PtTa2S4Se2 in C2/m (+1.2% uniaxial strain along [010]) was studied in r2SCAN+D3(BJ), where its a-axis length equals 12.17 Å, its lattice parameter b equals 3.346 Å, its lattice parameter c equals 9.946 Å, its crystal density equals 7.626 g/cc, its ⟨dNN⟩ equals 2.425 Å and its shortest S–neighbor distance in the first coordination shell equals 2.322 Å.
Within r²SCAN, BaCu₂P₂ in P4/nmm, no. 129 is found to have an a-axis length of 4.299 Å, a lattice parameter c of 9.886 Å, a crystal density of 5.932 g/cc, a ⟨dNN⟩ of 2.604 Å, a shortest Cu–neighbor distance in the first coordination shell of 2.401 Å and a distance from copper to the furthest atom in its first coordination sphere of 2.640 Å.
Within r²SCAN, MgZnO₂ in C2/m, no. 12 (at 16 GPa) is found to have an a-axis length of 19.17 Å, a lattice parameter b of 2.923 Å, a lattice parameter c of 5.060 Å, a crystal density of 5.724 g/cc, a ⟨dNN⟩ of 2.053 Å and a shortest Zn–neighbor distance in the first coordination shell of 2.072 Å.
CoGa₂ in P4/mmm, no. 123 was studied in r²SCAN, where its a-axis length equals 4.084 Å, its lattice parameter c equals 2.627 Å, its crystal density equals 7.518 g/cc and its ⟨dNN⟩ equals 2.428 Å.
Fe₄Ni₅ in I4/m, no. 87 was studied in GGA-PBEsol, where its a-axis length equals 8.658 Å, its lattice parameter c equals 2.603 Å, its crystal density equals 8.797 g/cc, its ⟨dNN⟩ equals 2.424 Å, its shortest Ni–neighbor distance in the first coordination shell equals 2.419 Å and its distance from nickel to the furthest atom in its first coordination sphere equals 2.883 Å.
Within HSE, chalcopyrite AgAlSe₂ (+0.8% uniaxial deformation along [110]) is found to have an a-axis length of 6.029 Å, a lattice parameter c of 10.91 Å, a crystal density of 4.903 g/cc, a ⟨dNN⟩ of 2.466 Å, a shortest Ag–neighbor distance in the first coordination shell of 2.675 Å and a distance from silver to the furthest atom in its first coordination sphere of 2.681 Å. When unstrained AgAlSe2 (I-42d) is measured, a = 5.968 Å. When unstrained AgAlSe2 (chalcopyrite, I-42d) is measured, the density is 5.07 g/cm³ (X-ray).
Within GGA-PBEsol, BaMn₂As₂ in I4/mmm, no. 139 is found to have an a-axis length of 4.010 Å, a lattice parameter c of 13.02 Å, a crystal density of 6.297 g/cc and a ⟨dNN⟩ of 2.637 Å. In experiments on BaMn2As2 (I4/mmm), a = 4.169, c = 13.473 Å (tetragonal ThCr2Si2-type, single crystal, 293 K, single-crystal x-ray diffraction).
C2H6Zn in P21/c (at 1 GPa) was studied in HSE06+D3, where its a-axis length equals 3.825 Å, its lattice parameter b equals 6.718 Å, its lattice parameter c equals 7.250 Å, its crystal density equals 1.949 g/cc, its ⟨dNN⟩ equals 1.186 Å and its shortest C–neighbor distance in the first coordination shell equals 1.091 Å. Measurements on C2H6Zn (P21/c) find a = 7.457 Å (single crystal, 150 K, single-crystal X-ray diffraction, on the paper's own axes).
AgAuGa₂S₄ in P222₁, no. 17 was studied in GGA-PBEsol, where its a-axis length equals 5.600 Å, its lattice parameter b equals 10.57 Å, its lattice parameter c equals 5.625 Å, its crystal density equals 5.713 g/cc and its ⟨dNN⟩ equals 2.333 Å.
NbMo2SiC4 in P3m1 (P3m1 order with 40% unlike pairs) was studied in r²SCAN, where its a-axis length equals 3.218 Å, its lattice parameter c equals 11.19 Å, its crystal density equals 5.971 g/cc and its ⟨dNN⟩ equals 1.964 Å.
C₁₀H₁₀Br₂N₂ in P1̄, no. 2 (at 4 GPa) was studied in rVV10, where its a-axis length equals 6.534 Å, its lattice parameter b equals 6.575 Å, its lattice parameter c equals 6.643 Å, its crystal density equals 2.281 g/cc, its ⟨dNN⟩ equals 1.194 Å and its shortest C–neighbor distance in the first coordination shell equals 1.082 Å. Measurements on C10H10Br2N2 (P-1) find a = 4.897, b = 7.654, c = 7.971 Å (single crystal, 293 K, single-crystal X-ray diffraction, on the paper's own axes).
Within r²SCAN, RuNiGe₂Si₂ in R3̄m, no. 166 is found to have an a-axis length of 3.935 Å, a lattice parameter c of 20.06 Å, a crystal density of 6.689 g/cc and a ⟨dNN⟩ of 2.393 Å.
Cd₂Sn₂PSb₃ in C2, no. 5 (-1.2% biaxial strain parallel to (001)) was studied in r²SCAN, where its a-axis length equals 13.88 Å, its lattice parameter b equals 6.358 Å, its lattice parameter c equals 6.440 Å, its crystal density equals 5.583 g/cc, its ⟨dNN⟩ equals 2.652 Å and its shortest Sn–neighbor distance in the first coordination shell equals 2.551 Å.
Cd5OTe4 in I-4m2 (-3.6% uniaxial strain along [001]) was studied in r²SCAN, where its a-axis length equals 4.546 Å, its lattice parameter c equals 28.86 Å, its crystal density equals 6.061 g/cc, its ⟨dNN⟩ equals 2.669 Å, its shortest Cd–neighbor distance in the first coordination shell equals 2.337 Å and its distance from cadmium to the furthest atom in its first coordination sphere equals 2.812 Å.
Within r²SCAN, Lu₃ScSb₄ in Pm3̄m, no. 221 (+1.5% uniaxial deformation along [111]) is found to have an a-axis length of 6.039 Å, a crystal density of 7.969 g/cc, a ⟨dNN⟩ of 3.020 Å, a shortest Sc–neighbor distance in the first coordination shell of 3.020 Å, a distance from scandium to the furthest atom in its first coordination sphere of 3.020 Å and an average transverse strain of -0.568 %.
Hf₂WTiO₈ in C222, no. 21 was studied in r²SCAN, where its a-axis length equals 5.556 Å, its lattice parameter b equals 10.12 Å, its lattice parameter c equals 5.557 Å, its crystal density equals 7.618 g/cc and its ⟨dNN⟩ equals 2.007 Å.
Within r²SCAN, V₂WSi₆ in C222, no. 21 (+2% uniaxial deformation along [001]) is found to have an a-axis length of 4.561 Å, a lattice parameter b of 7.873 Å, a lattice parameter c of 6.495 Å, a crystal density of 6.469 g/cc, a ⟨dNN⟩ of 2.508 Å and a shortest W–neighbor distance in the first coordination shell of 2.578 Å.
Within HSE, MgCd₂Zn₄Te₇ in R3m, no. 160 (at 1 GPa) is found to have an a-axis length of 4.418 Å, a lattice parameter c of 76.28 Å, a crystal density of 5.424 g/cc, a ⟨dNN⟩ of 2.676 Å, a shortest Te–neighbor distance in the first coordination shell of 2.640 Å and a distance from tellurium to the furthest atom in its first coordination sphere of 2.808 Å.
Ta2Pd4Au3 in C2/m was studied in GGA-PBEsol, where its a-axis length equals 8.844 Å, its lattice parameter b equals 3.916 Å, its lattice parameter c equals 8.544 Å, its crystal density equals 16.24 g/cc, its ⟨dNN⟩ equals 2.766 Å and its lattice parameter β (conventional cell) equals 107.7 deg.
Co5Cu3 in R-3m (+2.25% biaxial strain in the (0001) plane) was studied in GGA-PBEsol, where its a-axis length equals 5.055 Å, its lattice parameter c equals 12.02 Å, its crystal density equals 9.090 g/cc, its ⟨dNN⟩ equals 2.478 Å, its shortest Co–neighbor distance in the first coordination shell equals 2.478 Å and its distance from cobalt to the furthest atom in its first coordination sphere equals 2.528 Å.
Within r2SCAN+D3(BJ), Pt₃Se₄Te₂ in Cm, no. 8 (at 6 GPa) is found to have an a-axis length of 11.62 Å, a lattice parameter b of 3.819 Å, a lattice parameter c of 8.140 Å, a crystal density of 10.64 g/cc, a ⟨dNN⟩ of 2.540 Å and a shortest Pt–neighbor distance in the first coordination shell of 2.496 Å.
Sb4Se3 in R-3m (-1.5% biaxial strain in the (0001) plane) was studied in rev-vdW-DF2, where its a-axis length equals 4.104 Å, its lattice parameter c equals 40.23 Å, its crystal density equals 6.146 g/cc, its ⟨dNN⟩ equals 2.873 Å, its shortest Sb–neighbor distance in the first coordination shell equals 2.833 Å and its distance from antimony to the furthest atom in its first coordination sphere equals 3.004 Å.
Na2H11PO8 in Pmn21 (+1.5% uniaxial strain along [100]) was studied in r2SCAN+D3(BJ), where its a-axis length equals 7.168 Å, its lattice parameter b equals 6.367 Å, its lattice parameter c equals 8.960 Å, its crystal density equals 1.754 g/cc, its ⟨dNN⟩ equals 1.216 Å and its shortest H–neighbor distance in the first coordination shell equals 0.976 Å. As measured, Na2H11PO8 (Pmn21) has a = 7.17, b = 6.36, c = 9.07 Å (diffraction, on the paper's own axes).
YPt₂Ge₂ in P4/nmm, no. 129 was studied in r²SCAN, where its a-axis length equals 4.279 Å, its lattice parameter c equals 10.06 Å, its crystal density equals 11.25 g/cc and its ⟨dNN⟩ equals 2.621 Å.
WTeO₆ in Cmmm, no. 65 (-0.8% biaxial strain parallel to (100)) was studied in r²SCAN, where its a-axis length equals 7.332 Å, its lattice parameter b equals 12.57 Å, its lattice parameter c equals 7.507 Å, its crystal density equals 5.865 g/cc, its ⟨dNN⟩ equals 1.883 Å and its shortest O–neighbor distance in the first coordination shell equals 1.874 Å.
Within r²SCAN, SrSn₂Sb₂ in R3̄m, no. 166 is found to have an a-axis length of 4.502 Å, a lattice parameter c of 28.03 Å, a crystal density of 5.757 g/cc and a ⟨dNN⟩ of 3.054 Å.
ScAgZn₄ in P6₃mc, no. 186 was studied in r²SCAN, where its a-axis length equals 5.070 Å, its lattice parameter c equals 8.497 Å, its crystal density equals 7.275 g/cc and its ⟨dNN⟩ equals 2.649 Å.
tetragonal perovskite SrHfO₃ (at 3 GPa) was studied in r²SCAN, where its a-axis length equals 5.695 Å, its lattice parameter c equals 8.234 Å, its crystal density equals 7.812 g/cc, its ⟨dNN⟩ equals 2.166 Å and its mean distance between the hafnium site and the 6 closest atoms equals 2.059 Å. Experimentally, SrHfO3 (perovskite) at ambient pressure has a density of 7.74 g/cm³ (from unit-cell volume).
β-PbO in Pbcm (at 3 GPa) was studied in r2SCAN+rVV10, where its a-axis length equals 5.686 Å, its lattice parameter b equals 5.303 Å, its lattice parameter c equals 4.701 Å, its crystal density equals 10.46 g/cc, its ⟨dNN⟩ equals 2.229 Å and its shortest Pb–neighbor distance in the first coordination shell equals 2.229 Å. Experimentally, PbO (Pbcm) has a = 5.891, b = 5.489, c = 4.775 Å (diffraction, on the paper's own axes). Experimentally, PbO (massicot (orthorhombic), Pbcm) at ambient pressure has a density of 9.64 g/cm³.
Within r²SCAN, KAsS₃ in Immm, no. 71 is found to have an a-axis length of 7.041 Å, a lattice parameter b of 8.383 Å, a lattice parameter c of 9.492 Å, a crystal density of 2.492 g/cc and a ⟨dNN⟩ of 2.405 Å.
Within HSE, delafossite YCuO₂ in R3̄m, no. 166 is found to have an a-axis length of 3.522 Å, a lattice parameter c of 17.12 Å, a crystal density of 4.997 g/cc, a ⟨dNN⟩ of 1.938 Å, a shortest Y–neighbor distance in the first coordination shell of 2.278 Å and a distance from yttrium to the furthest atom in its first coordination sphere of 2.278 Å. Experiment gives it a = 3.53, c = 17.13 Å (3-layer polytype, powder).
Within GGA-PBEsol, Fe₃CoPtNi₅ in Pm, no. 6 is found to have an a-axis length of 6.127 Å, a lattice parameter b of 2.532 Å, a lattice parameter c of 7.536 Å, a crystal density of 10.57 g/cc, a ⟨dNN⟩ of 2.449 Å and a lattice parameter β (conventional cell) of 106.1 deg.